formula; symmetry; system; method; remark; result; measured
ordered GaTe0.25Se0.25S0.5; Pm, #6; -; rSCAN; -; m_e* 0.34 m_0; -
NiAl; -; (110) film, about 12 Å thick, with Si for the outermost Al; WC; -; DOS within ~0.2 eV of E_F 0.406 states/eV per atom; -
ordered Ga0.4Al0.6As0.8Sb0.2; Cm, #8; substitutional tin on the gallium site (next to 1 As and 3 Sb), substitution level 1/6; PET-MAD-S 1.6+D3(BJ) (machine-learned potential); -; substitution energy 0.9 eV; -
AlGaO3; Cc, #9; (010) face, 11.2 Å thick; HSE06@PBE; -; calculated bandgap energy 4.9 eV; AlGaO3 (alloy, R-3c): band gap = 6.45 eV (film, XPS energy-loss onset)
Pd; -; (001) film, about 10 Å thick, with Co for the outermost Pd; PBEsol; -; calculated bandgap energy 0.0 eV; -
ordered PbS0.25Se0.5Te0.25; Cm, #8; 2D slab, number of layers: 2; rev-vdW-DF2; -; calculated direct gap E_g,dir 0.949 eV; -
ZrFePdSi2; I-4m2; (100) surface, 5.8 Å film; PBEsol; doubtful; DOS within ~0.2 eV of E_F 0.917 states/eV per atom; -
Al4B4N4Sb3As; P-6m2; -; PBE+D3(BJ); -; E_form 0.2 eV/atom; -
β-ClHfN; -; neutral hafnium vacancy, biaxial ε_∥ = +1.6%, (0001) plane in the ordered lattice's basis, cell size 24 atoms; PBE+D3(BJ); -; "net spin magnetic moment per cell 2 μ_B; highest spin magnetic moment among all atomic sites 0.416 μ_B"; -
Nb5Sn2V; P-4m2, #115; -; PBE; -; "volumetric mass density 8.557 g/cc; average distance from each atom to its closest neighbor 2.690 Å; unit-cell edge length a 5.263 Å; unit-cell parameter c 5.275 Å; mean bond length at the V site for 14-fold coordination 3.057 Å; mean bond length at the Nb site for 14-fold coordination 3.061 Å"; -
BN; P-6m2, #187; 2D slab, number of layers: 2; HSE06; doubtful; IP 6.7 eV; -
cubic Na3SbSe4; I-43m; (001) surface, 7.4 Å film; revPBE+D3(BJ); -; calculated bandgap energy 1.6 eV; -